CsMoF4 [P4/mmm] by r²SCAN+U -> crystal density 4.37 g/cc, formation energy ΔEcp relative to the most competing phases 17 meV atom⁻¹
pyrochlore lutetium hafnate by r2SCAN -> E_form -3.76 eV per atom
MnV3O(OH)10·H2O [P1] by r²SCAN+U+rVV10 -> magnetization M 0.36 μ_B/atom
Zr3TiOs3Si2 [P-62m] by r2SCAN -> E_form -0.77 eV per atom
K2CuNbSe4 [Fddd] by PBE -> crystal density 3.76 g/cc, cohesive energy Ec 3.80 eV per atom
LaAg4Sb2 [R-3m], non-spin-polarized by r2SCAN -> E_form -0.41 eV per atom
MgZr(PO4)2·4H2O [P-1] by DD-r²SCANH with spin-orbit coupling -> theoretical band gap 8.85 eV
cubic perovskite cesium calcium fluoride [Pm-3m], start: r²SCAN by G0W0 from r²SCAN -> minimum direct G0W0 band gap (r2SCAN starting point) 11.40 eV, offset of the smallest direct gap above the band gap in G0W0 starting from r2SCAN 0.00 eV
Ba3Ce4O9 [R3] by r2SCAN -> shear modulus μ 36 GPa, Young's modulus (Y) 94 GPa
Ca2SnI6 [P-3m1] by HSE06 -> theoretical band gap 2.69 eV
Tl2TcF6 [P-3m1] by r²SCAN+rVV10 -> E_form -2.35 eV per atom
Ca2Cl3 [P63mc] by r²SCAN+rVV10 -> E_form -2.48 eV per atom
cobalt chloride (CoCl2) [I-42d] by r²SCAN+rVV10 -> magnetization M 0.00 μ_B/atom
LuSc3N4 [Pm-3m] by HSE06 -> theoretical band gap 0.81 eV
RbFeBr3 [Pm-3m] by HSE06 -> cell volume per atom 29.8 Å^3/atom
KCd3InO5 [R3m] by r2SCAN -> E_form -1.41 eV per atom
rubidium perchlorate (RbClO4) [Cmcm] by r2SCAN -> cell volume per atom 17.0 Å^3/atom; vs lab value: RbClO4 (Pnma): volume = 16.82 Å³/atom (diffraction)
Rb2AuBi [Cmcm] by DD-r²SCANH with spin-orbit coupling -> offset of the lowest direct gap above the band gap computed with DD-r²SCANH 0.15 eV
Ca4FeO5 [R-3m] by r²SCAN+U+rVV10 -> magnetization M 0.00 μ_B/atom
MoRuB [P-62m] by r2SCAN -> E_form -0.18 eV per atom
KMnI3 [Pnma] by r²SCAN+U -> cell volume per atom 36.7 Å^3/atom
TiWC2 [P63/mmc], ion: C, by: vacancy by the learned potential PET-MAD (on structures that it relaxed and DFT didn't) -> C vacancy migration barrier from a machine-learned potential 3.95 eV, C vacancy migration barrier for 3D diffusion (machine-learning potential) 4.38 eV
potassium hexachloromanganate(IV) (K2MnCl6) [Fm-3m] by HSE06 -> decrease in HSE06 Eg on switching to the FM configuration 0.22 eV, HSE06 band gap in the ferromagnetic state 1.78 eV
Mn4SbAs3 [P-6m2] by r2SCAN -> largest site-resolved magnetic moment 3.79 μ_B, saturation magnetization 1.17 T, magnitude of the spin polarization at the Fermi level 7 %, energy of the lowest non-ferromagnetic order relative to the ferromagnetic state 34 meV per magnetic atom
Lu4BiO4Br [Cmmm] by r2SCAN -> cell volume per atom 18.1 Å^3/atom
SrMnSi2O6 [I4/m] by r²SCAN+U -> cell volume per atom 13.9 Å^3/atom
vanadium oxydifluoride (VOF2) [Ima2] by PBE -> magnetization M 0.00 μ_B/atom
Sr4Hg3O7 [R-3m] by r2SCAN -> crystal density 6.43 g/cc, formation energy ΔEcp relative to the most competing phases 5 meV atom⁻¹, cohesive energy Ec 4.04 eV per atom
magnesium thioaluminate (MgAl2S4) [Fd-3m] by PBE -> crystal density 2.55 g/cc, formation energy ΔEcp relative to the most competing phases 12 meV atom⁻¹, cohesive energy Ec 4.14 eV per atom
Cu3O4 [P21/c] by HSE06 -> Eg^HSE06 0.00 eV
CdI2-type magnesium iodide by r²SCAN+rVV10 -> theoretical dE_g/d ln V 2.18 eV, bandgap shift per unit pressure -132.6 meV per GPa, theoretical volume deformation potential of the minimum direct band gap -0.18 eV
RbMn2P2H [I4mm] by r2SCAN -> maximum altermagnetic splitting ΔE_max 1.00 eV, avg. altermagnetic splitting ΔE_avg 0.336 eV, energy of the lowest non-altermagnetic order relative to the lowest altermagnetic order 15.8 meV per magnetic atom